Computed values

Formula & Symmetry & System & Functional & Remark & Incompressibility [GPa] & expt. \\
\hline
O6 Sr2 Ti1 Zr1 & Amm2 & relaxed from orthorhombic Amm2 & rigid-ion Morse (force field) & doubtful & 175 & - \\
YZn & Pm-3m & on the lattice of LaZn & DFT-PBE & - & 33 & unstrained YZn (Pm-3m): bulk modulus = 64.2 GPa (single crystal, from single-crystal elastic constants) \\
Rb2CuBiCl6 & P4/mmm & - & PET-MAD-S 1.6 (machine-learned potential) & - & 31 & - \\
Bi1 La1 Pd1 Sb1 & P4/nmm & - & DFT-PBE & - & 59 & - \\
ordered InP0.25Sb0.75 & Cm & - & PET-MAD-S 1.6 (machine-learned potential) & - & 47 & - \\
In2TeSe & R3m & - & PET-OMat-S+D3(BJ) (machine-learned potential) & - & 25 & - \\
ordered Si0.5Sn0.5 & Imm2 & - & DFT-PBE & - & 51 & - \\
ordered In0.5Ga0.5S & R3m & - & SevenNet-0+D3(BJ) (machine-learned potential) & - & 35 & - \\
Hf2WC3 & I4/mmm & - & MACE-MPA-0 (machine-learned potential) & - & 330 & - \\
zinc-blende Sn0.5Ge0.5 & - & - & DFT-r2SCAN & - & 55 & - \\
Ag3 I4 Na1 & P-43m & - & GFN1-xTB (tight binding) & - & 34 & - \\
Cu3Au-type PtCu3 & - & fixed PtNi3 cell & MACE-MPA-0 (machine-learned potential) & - & 217 & - \\
Ag1 K1 S3 Zr1 & Cmcm & - & PET-OMAD-S+D3(BJ) (machine-learned potential) & - & 47 & - \\
Hf2 N4 Si1 & Cc & - & MACE-MPA-0 (machine-learned potential) & - & 149 & - \\
C2 Hf1 Si1 & R3m & - & PET-OMAD-S+D3(BJ) (machine-learned potential) & - & 172 & - \\
B2 N1 P1 & P-6m2 & - & rVV10 & - & 88 & - \\
ZrSiC2 & P63mc & - & DFT-r2SCAN & - & 165 & - \\
C2 Ta1 Ti1 & P4/mmm & - & DFT-PBEsol & - & 309 & - \\
PbSrSn2O6 & P4/mmm & - & DFT-PBEsol & - & 160 & - \\
Cs2NaBiF6 & Fm-3m & - & optB88-vdW & - & 43 & - \\
Ge1 Hf1 Si1 Zr1 & Pmma & - & DFT-PBE & - & 113 & - \\
Ag3 Cu3 Sn2 & Pmm2 & - & MACE-MPA-0 (machine-learned potential) & - & 79 & - \\
Cd3 Hg3 Se1 Te5 & Cm & - & PET-OMat-S (machine-learned potential) & - & 35 & - \\
Cl1 Lu4 O4 P1 & C2/m & - & SevenNet-0 (machine-learned potential) & - & 68 & - \\